Simulation summary

According to r²SCAN, B20 RuSi has a bulk modulus K of 222 GPa.
According to r²SCAN, monoclinic GaBeCuSe3 [Cm] has a bulk modulus K of 72 GPa.
According to r²SCAN, double perovskite TaHoEu2O6 has a bulk modulus K of 156 GPa.
At the r2SCAN+rVV10 level, MnTe [F-43m] shows a bulk modulus K of 42 GPa. In the lab, MnTe (F-43m) shows a bulk modulus of 37 GPa (film, from Brillouin-scattering elastic constants).
At the r²SCAN level, hexagonal Ga3Ti5 [P6_3/mcm] shows a bulk modulus K of 126 GPa.
According to r2SCAN+U+rVV10, monoclinic VReOF5·4H2O [P2_1] has a bulk modulus K of 36 GPa.
At the r²SCAN level, Zr2TiC3 [P-3m1] shows a bulk modulus K of 237 GPa.
At the r2SCAN+U+rVV10 level, delafossite GaCuO2 [R-3m] shows a bulk modulus K of 176 GPa. Experimentally, it has a bulk modulus of 202 GPa (delafossite, powder).
At the r²SCAN level, tetragonal NbLaSi [P4/nmm] (no spin) shows a bulk modulus K of 66 GPa.
According to r²SCAN, Th3GeSi [Cmmm] has a bulk modulus K of 90 GPa.
According to r²SCAN, triclinic V4La11O26 [P-1] has a bulk modulus K of 94 GPa.
According to r2SCAN+U, cubic Fe4CoZnO8 [F-43m] has a bulk modulus K of 184 GPa.
At the r²SCAN level, orthorhombic Zn2PdGd [Cmcm] shows a bulk modulus K of 92 GPa.
At the r²SCAN level, cubic BiLiCs2F6 [Fm-3m] shows a bulk modulus K of 38 GPa.
At the r2SCAN+rVV10 level, Ge4SiS6 [Cc] shows a bulk modulus K of 19 GPa.
At the r²SCAN level, hexagonal Sn3Zr5Si [P6_3/mcm] shows a bulk modulus K of 117 GPa.
At the r²SCAN level, cubic In2Nb3C [P4_132] shows a bulk modulus K of 181 GPa.
According to r²SCAN, rhombohedral Al2Hg3Se6 [R3] has a bulk modulus K of 36 GPa.
According to r²SCAN, tetragonal Nb3Sr4O10 [I4/mmm] has a bulk modulus K of 164 GPa.
At the r²SCAN level, Ba2Ni3N2 [Aea2] shows a bulk modulus K of 80 GPa.
At the r2SCAN+rVV10 level, rhombohedral SrLi4As2 [R-3m] shows a bulk modulus K of 41 GPa.
According to GGA-PBEsol, spinel CuTi2S4 [Fd-3m] has a bulk modulus K of 108 GPa.
At the r²SCAN level, monoclinic RhSbAs [P2_1/c] shows a bulk modulus K of 131 GPa.
At the r²SCAN level, chalcopyrite SnBeP2 shows a bulk modulus K of 79 GPa.